optB88-vdW gives a neutral Bi vacancy in Ba3ScBi2O9 (P-3m1) (30-atom cell) a density of states within about 0.4 eV of the Fermi level of 0.659 states/eV per atom. r2SCAN predicts that a (10-10)-oriented surface of discandium carbide (P-3m1, #164) (thickness t = 11.4 Å) has a mean distance to the nearest neighbour of 2.231 Å, a distance between the film's outermost nuclei of 10.09 Å and a shortest distance between two atoms of 2.155 Å. MACE-MPA-0 (machine-learned potential) gives MgZn2HgSeTe3 (Pm) a volume of 31 Å³/atom. HSE06 gives a (100)-oriented surface of VAuAg2S4 (I-42m, #121) (thickness t = 5.5 Å) a calculated smallest direct gap of 2.070 eV. r2SCAN predicts that ZnHgMg2Se4 (I-42m, #121) has a shear modulus (Hill average) of 18.88 GPa, a Young's modulus (Hill average) of 50.65 GPa, an elastic constant C11 of 69.01 GPa, an elastic constant C12 of 46.65 GPa, an elastic constant C13 of 45.46 GPa and an elastic constant C33 of 65.67 GPa. HISS predicts that a (010)-oriented surface of GaRhY (Pnma, #62) (thickness t = 8.5 Å) (remark: doubtful: it includes the strain energy of another functional's geometry) has a surface energy of 1.5 J/m2. PET-MAD-S 1.6 (machine-learned potential) gives neutral antisite Mg on the Al sublattice (Mg_{Al}) in Al3IrMg2 (R-3m, #166) (24-atom cell, chemical potentials of the pure elements) a formation energy of 0.7 eV. r2SCAN+D3(BJ) predicts that a Mo-for-Nb substitution (Mo_{Nb}) (next to 6 Nb and 2 Ti) in Nb8Ti (I4/mmm, #139) (1 of 24 replaced) has a density of states within about 0.4 eV of the Fermi level of 1.348 states/eV per atom. MACE-MPA-0 (machine-learned potential) predicts that calcium pyroselenite (C2/c, #15) has a volume of 17 Å³/atom. Experimentally, CaSe2O5 (Pbca) has a volume of 14.98 Å³/atom (diffraction). PBEsol predicts that Nb4Co5Ni3 (Pm) has a mean distance from Co to its 6 nearest neighbours of 2.356 Å and a mean distance from Ni to its 6 nearest neighbours of 2.355 Å. PBEsol gives a neutral Ta vacancy (13-fold site) in Ta3Cr (P4/mmm) (32-atom cell, Cr-rich) a formation energy of 3.7 eV. r2SCAN gives a (001)-oriented surface of Au2PdHf (Pmmn, #59) (thickness t = 5.0 Å) a density of states within about 0.2 eV of the Fermi level of 0.509 states/eV per atom. PBEsol gives a Ta-for-Hf substitution (Ta_{Hf}) (site 2 of 2) in ZnHf4GeC2 (P-6m2, #187) (1 of 16 replaced) a substitution energy of 0.2 eV. r2SCAN predicts that a (110)-oriented surface of CoIr4 (I4/m, #87) (thickness t = 8.4 Å) has a density of states within about 0.2 eV of the Fermi level of 1.108 states/eV per atom, a spin polarisation near the Fermi level of -27.88 % and a largest spin moment on one atom of 1.882 μB. r2SCAN predicts that an As-for-P substitution (As_{P}) in Pd4LaP2 (P4_2/mnm, #136) (1 of 8 replaced) has a density of states within about 0.4 eV of the Fermi level of 0.601 states/eV per atom. r2SCAN gives Zn2Mg2S3Te (Cm, #8) a calculated smallest direct gap of 1.816 eV. rMS-RPBEl predicts that a (11-20)-oriented surface of TaHfSi2C4 (P3m1, #156) (thickness t = 8.1 Å) has a work function of 3.2 eV. HSE06 gives BiSn2SbSe4S (Cm, #8) a calculated band gap of 0.0 eV. PBEsol predicts that a (100)-oriented surface of Sc4CS3 (I4/mmm, #139) (thickness t = 10.1 Å) has a density of states within about 0.2 eV of the Fermi level of 0.330 states/eV per atom. PBEsol gives AlBa2LiS4 (P2_1/m, #11) a lowest optical phonon at the zone centre (negative if imaginary) of 18.30 cm⁻¹. r2SCAN gives a W-for-Hf substitution (W_{Hf}) (14-fold site) in Hf6BGe2 (P31m, #157) (1 of 18 replaced) a lattice constant a of 7.227 Å, a lattice constant c of 3.565 Å, a mean distance from the doped site to its 2 nearest neighbours of 2.372 Å and a change in volume per atom of -1.664 %. HSE06 gives SnTiMg2 (P4/mmm, #123) a density of states within about 0.4 eV of the Fermi level of 0.432 states/eV per atom. SCAN predicts that SrCaMgPBi (Cmc2_1, #36) (remark: doubtful: the pseudopotential, basis or grid may have caused an error) has a calculated band gap of 0.9 eV. r2SCAN gives a Ga-for-Pb substitution (Ga_{Pb}) (site 2 of 2) in Pb6Se5 (C2/m, #12) (1 of 18 replaced) a density of states within about 0.4 eV of the Fermi level of 0.194 states/eV per atom. HSE06 gives Mo2CoAl9 (P1) a density of states within about 0.4 eV of the Fermi level of 0.300 states/eV per atom. r2SCAN predicts that the (100) surface of Ca6GaAl (I4/mmm) (5.2 Å film) has a work function of 2.8 eV. vdW-DF3-opt1 predicts that SnInLaCa (F-43m, #216) has a density of states within about 0.4 eV of the Fermi level of 0.702 states/eV per atom. PBEsol gives the (110) surface of MnCu2Al Heusler alloy (Fm-3m) (4.1 Å film) a surface energy of 1.8 J/m2. r2SCAN+rVV10 gives Br substituting for Cl in Fr2PtCl6 (Fm-3m) (1 in 24) (remark: doubtful: it includes the strain energy of another functional's geometry) a substitution energy of 0.2 eV. HISS predicts that Zr substituting for Nb in Sc2NbSi2 (P4/mbm) (1 in 6) has a density of states within about 0.4 eV of the Fermi level of 0.511 states/eV per atom. r2SCAN predicts that TaTi3CrC5 (R3m, #160) has a density of states within about 0.4 eV of the Fermi level of 0.294 states/eV per atom, a spin polarisation near the Fermi level of 35.98 % and a largest spin moment on one atom of 2.164 μB. r2SCAN gives a Ga-for-Ge substitution (Ga_{Ge}) in germanium ditelluride (I-4, #82) (1 of 10 replaced) (remark: doubtful: it includes the strain energy of another functional's geometry) a substitution energy of -0.5 eV.